- tetragonal ordered Cd0.8Zn0.2O (space group I4): GW (G0W0@HSE06) calculated Eg (direct) 2.61 eV, Z(VBM) 0.77, spectral weight of the quasiparticle peak at the CBM 0.84, calculated smallest same-k valence-to-conduction gap with SOC 2.61 eV; vs experimental value: Cd0.8Zn0.2O (alloy, Fm-3m): optical gap = 2.52 eV (film, Optical gap)
- monoclinic PuTcF7 (space group P2_1): HSE06 hybrid DFT calculated Eg (direct) 2.23 eV
- Cs2PbBr2F2 (space group I4/mmm): r2SCAN+rVV10 calculated Eg (direct) 3.59 eV, calculated Eg^SOC 2.74 eV
- Cu3PdCl8 (space group C2/m): r2SCAN+rVV10 calculated Eg (direct) 0.62 eV